Calculated properties

- WPdPt (Cmcm), +1.2% biaxial strain in the (100) plane: r2SCAN meta-GGA volume 15.2 Å³/atom
- VAg3 (Pm-3m): r2SCAN meta-GGA volume 17.3 Å³/atom
- SrAlInSnO₆ (R3), -2% biaxial strain in the (11-20) plane: PET-OMat-S (machine-learned potential) volume 14.5 Å³/atom
- CaAg₂ (Imma), +3% biaxial strain in the (010) plane: optB86b-vdW volume 23.4 Å³/atom; vs experimental value: unstrained CaAg2 (Imma): volume 23.05 Å³/atom (diffraction)